DFT results

ZnBr3 (space group C2) / GAM (remark: doubtful) / electron effective mass: 1.60 electron masses
PbNb2C (space group P6_3/mmc) / HSE06 / density of states within about 0.2 eV of the Fermi level: 0.327 states/eV per atom / shear modulus (Hill average): 77.10 GPa / Young's modulus (Hill average): 200.1 GPa / elastic constant C11: 262.4 GPa / elastic constant C12: 96.55 GPa / elastic constant C13: 131.2 GPa
ordered Pd5Zn0.5Hg0.5 (space group C2/m) / GAM / volume: 16.4 Å³ per atom
c-boron monoarsenide, +5.4% shear strain between [110] and [001] / BEEF-vdW / energy relative to the unstrained cell: 18.36 meV/atom / shear stress: 7.740 GPa
EuC2 (space group I4/mmm) / OFR2 / magnetic moment: 2.25 μB per atom; vs measured: EuC2 (C2/c): saturation moment per atom = 2.233 μB (ceramic, 2.5 K, vibrating sample magnetometry up to 14 T)
PtNiO3 (space group R-3) / HSE06 / calculated band gap: 3.54 eV
NiFe2Mn2 (space group I4mm) / MEAM (force field) / elastic constant C44: 65.34 GPa / Poisson's ratio (Hill average): 0.362 / longitudinal speed of sound in a polycrystal: 5.315 km/s / transverse speed of sound in a polycrystal: 2.470 km/s / elastic Debye temperature: 362.6 K
GaBP2 (space group P3m1), +1.5% biaxial strain in the (0001) plane / revTPSS / energy relative to the unstrained cell: 4.980 meV/atom / mean in-plane stress, positive in tension: 3.495 GPa